stibnite Sb2S3 by DFT (LDA) → bulk modulus 38 GPa [experiment: bulk modulus 26.9 GPa (pressure-volume equation of state)]
GdFe3(BO3)4 (R32) by AM05 → elastic constant C33 193 GPa, elastic constant C44 40.0 GPa, elastic constant C66 58.6 GPa
Al2Mo3O12 (P21/c) by revPBE → volume 16 Å³ per atom
skutterudite LaRu4P12 by AM05 → energy of formation -0.8 eV per atom
ZrW2O8 (P213) by r2SCANh → volume 18 Å³ per atom [experiment: volume 17.44 Å³/atom (diffraction)]
Nb2CAs MAX phase by revPBE → lattice constant a 3.347 Å, lattice constant c 12.034 Å [experiment: a = 3.31, c = 11.9 Å (MAX phase)]
YCrO4 (I41/amd, #141) by revPBE+D3 (remark: D3 may have made this false) → spin moment of Cr 0.76 μB
CeSi (Pnma, #62) by AM05 → energy of formation -0.7 eV per atom